MS2 gives monoclinic Ga4 Y3 Zn7 (space group C2/m) a volume of 17.4 Å³/atom. r²SCAN predicts that rhombohedral C4 Hf1 Nb2 Sc1 (space group R3m) has a volume of 11.8 Å³/atom. r²SCAN gives PdSeO4 (space group C2/c) a volume of 15.4 Å³/atom. r²SCAN predicts that Rh5Sn3 (space group Pbam) has a volume of 16.0 Å³/atom. HSE gives rhombohedral As1 Cu1 Ge1 Se1 (space group R3m) a volume of 21.9 Å³/atom. r2SCAN+rVV10 gives rhombohedral Ge5 Se4 Te1 (space group R3m) a volume of 23.8 Å³/atom. r²SCAN predicts that orthorhombic As4 Rb2 Zn5 (space group Cmcm) has a volume of 22.1 Å³/atom. In the lab, it shows a volume of 22.12 Å³/atom (173 K, diffraction). r2SCAN+rVV10 predicts that triclinic Ca35 N12 Ru1 Te18 (space group P1) has a volume of 24.4 Å³/atom. r²SCAN predicts that cubic Cd1 Se4 Zn3 (space group P-43m) has a volume of 24.1 Å³/atom. r²SCAN gives trigonal Bi9 Li1 O26 Si6 (space group P3) a volume of 13.7 Å³/atom. r2SCANh gives rhombohedral In31 O48 Sc1 (space group R3) a volume of 12.6 Å³/atom. PBE0 gives monoclinic Ba15 F24 Mn1 O4 (space group Cm) a volume of 21.0 Å³/atom.